ordered Sn$_{0.3125}$Ge$_{0.125}$Si$_{0.5625}$ [P1, No. 1], neutral point defect $\mathrm{V_{Si}}$ (site 6 of 9), 32-atom cell, from the pure elements
functional: PET-OMAD-S (machine-learned potential)
formation energy: 1.67 eV

YAu$_2$Al$_2$ [I4/mmm, No. 139], (1 0 0)-oriented surface, 8.2 Å film
functional: r2SCAN+D3(BJ)
remark: doubtful
density of states within about 0.2 eV of the Fermi level: 0.526 states/eV per atom

ordered Cs$_{0.5}$Na$_{0.5}$C [Pbcm, No. 57], point defect $\mathrm{Si_{C}}$ (5-fold site), 1 in 16
functional: PET-OMat-S+D3(BJ) (machine-learned potential)
substitution energy: 1.37 eV

MgScNi, thin (001)-oriented layer, about 8 Å thick (on the ordered crystal's own axes), with In for the outermost Mg
functional: HSEsol+SOC
computed band gap: 0.00 eV

Nb$_2$VO$_6$ [P4$_2$/mnm, No. 136]
functional: r2SCAN
remark: not the ground state
density of states within about 0.4 eV of the Fermi level: 0.274 states/eV per atom
spin polarisation near the Fermi level: 72.05 %
largest spin moment on one atom: 2.029 μB

SrMg4AgZn2 [R-3m], Cd substituting for Ag, 14.3% Cd
functional: r2SCAN
lattice constant a: 4.654 Å
lattice constant c: 29.60 Å
mean distance from the doped site to its 8 nearest neighbours: 2.887 Å
change in volume per atom: 0.719 %

SnPtSSe3 [Cm], sheet, 2 layers
functional: r2SCAN+rVV10
remark: doubtful
electron affinity: 5.08 eV

MnRhPtAl [F-43m, No. 216], (1 1 0)-oriented surface, 4.3 Å film
functional: r2SCAN
surface energy: 1.78 J/m2

SnC$_2$O$_4$ (tin(II) oxalate) [C2/c, No. 15]
functional: r2SCAN+rVV10
lattice constant a: 10.26 Å
lattice constant b: 5.427 Å
lattice constant c: 8.162 Å
lab value: a = 10.35, b = 5.49, c = 8.21 Å (powder X-ray diffraction, on the paper's own axes)

Ag$_4$GaSn [C2/m, No. 12]
functional: optPBE-vdW
density of states within about 0.4 eV of the Fermi level: 0.296 states/eV per atom

2H-tungsten disulfide, point defect $\mathrm{Au_{W}}$, 1 in 8
functional: SCAN
remark: doubtful: it includes the strain energy of another functional's geometry
substitution energy: 6.30 eV

SrIr2P2 [P32], Ru substituting for Ir (site 1 of 2), 1 in 18
functional: mBEEF
remark: doubtful: it includes the strain energy of another functional's geometry
substitution energy: 0.13 eV